Experiment gives SrPtAs (P63/mmc) a band gap of 0 eV (a metal, no gap).
Q: What does r2SCAN give for SrPtAs (No. 194)?
A: The calculated band gap is 0.0 eV.

Q: What does HSE06 give for Ti2Zn4O (P-3m1)?
A: The calculated band gap is 0.0 eV.

Q: What does r2SCAN give for ordered Sn0.5Si0.5O2 (No. 141)?
A: The calculated band gap is 3.2 eV.

Q: What does HSE06 give for K3Cu2F7 (No. 71)?
A: The calculated band gap is 3.5 eV.

Task: estimate the HSE06 result for Ar2NaIF6 (No. 225).
Answer: calculated band gap 5.3 eV

Q: What does HSE06 give for potassium dichloroiodate(I) (No. 38)?
A: The calculated band gap is 3.2 eV.

Q: What does PBE give for Ti3Co4Si4 (Immm)?
A: The calculated band gap is 0.0 eV.

Q: What does r²SCAN+U give for Sr3CoO5 (No. 140)?
A: The calculated band gap is 1.0 eV.

Q: What does HSE06 give for Lu3InS6 (No. 43)?
A: The calculated band gap is 2.4 eV.

Task: estimate the HSE06 result for CsLiHgSe2 (No. 119).
Answer: calculated band gap 1.8 eV

Task: estimate the HSE06 result for potassium cyanide (No. 107).
Answer: calculated band gap 6.4 eV

Q: What does HSE06 give for ordered Hg0.5Zn0.5F2 (No. 88)?
A: The calculated band gap is 4.0 eV.

Task: estimate the r2SCAN result for Ba2CuO3 (No. 71).
Answer: calculated band gap 0.6 eV

Q: What does r2SCAN give for ordered Zr0.75Ti0.25O2 (No. 121)?
A: The calculated band gap is 3.9 eV.

Task: estimate the HSE06 result for Li5AsSe4 (No. 11).
Answer: calculated band gap 0.7 eV

Q: What does r²SCANh give for InHf2NbO8 (No. 1)?
A: The calculated band gap is 4.5 eV.

Q: What does HSE06 give for lithium hydroxide (No. 40)?
A: The calculated band gap is 6.6 eV.

Q: What does PBE give for TlIn3S5 (No. 12)?
A: The calculated band gap is 1.7 eV.

Task: estimate the PBE result for YCoH3 (No. 63).
Answer: calculated band gap 0.2 eV

Task: estimate the HSE06 result for Cs2PaF7 (P63mc).
Answer: calculated band gap 6.7 eV

Task: estimate the HSE06 result for indium oxybromide (No. 59).
Answer: calculated band gap 3.3 eV

Task: estimate the HSE06 result for As2OI4 (P-1).
Answer: calculated band gap 2.5 eV

Q: What does r2SCAN give for Cs3CuO3 (No. 176)?
A: The calculated band gap is 0.9 eV.

Task: estimate the r2SCAN result for Fe5Co2Si (No. 225).
Answer: calculated band gap 0.0 eV